Simulation summary

InGa2AlSb4 (space group Amm2); HSE06; computed widest gap near the Fermi level 0.729 eV; computed gap between filled and empty levels 0.729 eV
BiS2 (bismuth disulfide) (space group C2/m, monoclinic), Sb substitutional on Bi (Sb_Bi) (site 1 of 2), 1-in-12 replacement; HSE06+D3(BJ); computed widest gap near the Fermi level 1.702 eV; computed gap between filled and empty levels 1.702 eV; vs observed: undoped BiS2 (C2/m): optical gap = 1.1 eV (at an unstated temperature, by UV-Vis-NIR spectroscopy)